Computed values

ordered Ge1.5Si1.5N4 (C2), -2.4% biaxial strain in the (010) plane
functional: PBE0@PBE
theoretical band gap: 5.12 eV

Ca2MgPdCd (Imm2)
functional: PET-OMat-S (machine-learned potential)
bulk modulus B: 40 GPa

Pb3HfZr2Se9 (P3m1)
functional: MACE-MPA-0 (machine-learned potential)
lowest zone-center optical phonon frequency (negative if imaginary): -46.61 cm^-1

Cd6SeTe5 (Cm)
functional: PBE+D3
remark: doubtful: it includes the strain energy of another functional's geometry
formation energy: -0.44 eV/atom

Ga2AlAs3 (P3m1), +2.4% biaxial strain in the (0001) plane
functional: PBEsol
remark: doubtful
longest As–neighbour distance in the first coordination sphere: 2.495 Å

SnGe3 (P-4m2), +2% biaxial strain in the (110) plane
functional: GFN1-xTB (tight binding)
mean atomic volume: 26.5 Å^3/atom

ordered InP0.5Sb0.5 (P3m1)
functional: PBEsol
c44: 21.12 GPa
νH: 0.302
theoretical Vickers hardness (Hv, empirical model): 3.543 GPa
longitudinal wave velocity of the polycrystalline aggregate: 3.943 km s⁻¹
polycrystalline shear wave velocity: 2.100 km s⁻¹
θD from elastic constants: 225.2 K

InLiO (Pmmm), at 15 GPa
functional: PBEsol
crystal density: 6.659 g/cm³
mean nearest-neighbor separation: 2.050 Å
mean Li-site bond distance (CN = 2): 1.990 Å

ordered Si0.5Ge0.5 (P6_3mc), -1.5% biaxial strain in the (11-20) plane
functional: GFN1-xTB (tight binding)
remark: without LO-TO splitting
highest-frequency Γ mode without LO–TO splitting: 452 cm^-1
experiment: Si0.5Ge0.5 (diamond-type random alloy, Fd-3m): highest zone-centre phonon = 490 cm⁻¹ (film, 300 K, Raman scattering)

ordered ScTa0.5Nb0.5O4 (P2), +2.4% uniaxial strain along [100], other dimensions held
functional: LDA
ΔE vs. the undeformed cell: 5.951 meV per atom
σ (uniaxial, tension positive): 6.988 GPa

LaScAl2O6 (P-3m1)
functional: PBE0
theoretical direct band gap: 6.139 eV

Al3B4N6P (Imm2), +1% biaxial strain in the (100) plane
functional: MACE-MPA-0 (machine-learned potential)
mean atomic volume: 8.7 Å^3/atom

InGaO3 (I4/mcm)
functional: SevenNet-l3i5 (machine-learned potential)
mean atomic volume: 11.2 Å^3/atom
experiment: InGaO3 (P63/mmc): volume = 11.42 Å³/atom (diffraction)

KYAu2Al2 (Cm)
functional: PET-OMat-S (machine-learned potential)
bulk modulus B: 59 GPa

ZnTiCO (R3m), +1.5% biaxial strain in the (10-10) plane, other dimensions held
functional: PBE
lowest zone-center optical phonon frequency (negative if imaginary): 135.6 cm^-1

Ba2BiTaO6 (R-3), -1% biaxial strain in the (0001) plane
functional: vdW-DF2
effective mass of electrons: 0.48 m₀